DFT results

[rVV10] C6H6IP in P2_1/m: volume = 13 Å³/atom
[HSE06+D3] dinitrogen oxide (N2O) in Pnma: volume = 16 Å³/atom
[N12] tetragonal yttrium disilicide: volume = 18 Å³/atom; vs experiment: YSi2 (P6/mmm): volume = 17.53 Å³/atom (diffraction)
[r2SCAN] V3Al2C2N3 in R3m, -3% biaxial strain in the (10-10) plane: volume = 8 Å³/atom
[r2SCAN] K2MnGeF6 in R-3, +1% biaxial strain in the (0001) plane: volume = 16 Å³/atom
[r2SCAN] SrFe2Se4 in I4/m (remark: doubtful): volume = 25 Å³/atom
[r2SCAN+rVV10] Co2CuAl3 in P4/mmm: volume = 12 Å³/atom
[PET-OMat-S (machine-learned potential)] VW3C2N2 in P3m1: volume = 10 Å³/atom
[PBEsol] RuCo3Si8 in Cmmm: volume = 13 Å³/atom
[PET-OMat-S (machine-learned potential)] VCo5Ga6 in Immm: volume = 12 Å³/atom
[r2SCAN] Hf6PtSn in P-3: volume = 20 Å³/atom
[PBEsol] CdGaAsSe in R3m: volume = 25 Å³/atom
[SevenNet-l3i5+D3(BJ) (machine-learned potential)] silicon(IV) oxide (SiO2) in I4_1/amd: volume = 9 Å³/atom; vs experiment: SiO2 (P3221): volume = 12.58 Å³/atom (298 K, diffraction)
[vdW-DF3-opt2] Nb2TiSiC4 in P3m1: volume = 13 Å³/atom
[r2SCAN+D3(BJ)] C6H10Br2HgN2S4 in P-1, at 6 GPa: volume = 11 Å³/atom; vs experiment: C6H10Br2HgN2S4 (P-1) at ambient pressure: volume = 14.02 Å³/atom (293 K, diffraction)
[HISS] Ta2Co9Ni in P4/mmm (remark: doubtful: the cell isn't fully relaxed): volume = 13 Å³/atom
[r2SCAN+rVV10] PbBi2Te2Se2 in P2/m: volume = 32 Å³/atom
[HSE06] Hg3Zn2S5 in R3m, +2% biaxial strain in the (11-20) plane: volume = 24 Å³/atom
[PBEsol] GeSc2S4 in F222 (remark: doubtful: it relaxed to a cell whose proportions differ from the given one's by over 8%): volume = 20 Å³/atom
[PBEsol] V2Fe2PtNi3 in I4mm: volume = 12 Å³/atom
[PBEsol] Cd3Hg2ZnTe6 in P3m1, +1.6% biaxial strain in the (0001) plane: volume = 34 Å³/atom
[PET-OMat-S (machine-learned potential)] AgLiCdSiSe4 in I-4: volume = 25 Å³/atom
[PBEsol] Fe5Ga2Si in I4/mmm: volume = 11 Å³/atom
[MACE-MPA-0 (machine-learned potential)] Y2TiMoCSi2 in P1: volume = 18 Å³/atom
[HSE06] MnCr2SiSe6 in R3: volume = 21 Å³/atom
[HSE06] GeBi2S2Te2 in Pmm2, at 0.5 GPa: volume = 30 Å³/atom
[SCAN+rVV10] MgZnS2 in P3m1: volume = 21 Å³/atom
[MACE-MPA-0 (machine-learned potential)] O3-lithium chromite, +0.8% uniaxial strain along [0001] (remark: not the ground state): volume = 9 Å³/atom; vs experiment: unstrained LiCrO2 (R-3m): volume = 8.76 Å³/atom (diffraction)
[PBEsol] CdMgSTe in I-4m2, at 6 GPa: volume = 21 Å³/atom
[r2SCAN+D3(BJ)] C18H12F4 in P-1, +2% uniaxial strain along [010]: volume = 10 Å³/atom; vs experiment: unstrained C18H12F4 (P-1): volume = 10.41 Å³/atom (183 K, diffraction)
[PET-OMAD-S+D3(BJ) (machine-learned potential)] Na2MgI4 in Cmmm: volume = 33 Å³/atom
[r2SCAN] ZrNbGe2 in P-6m2, at 5 GPa: volume = 19 Å³/atom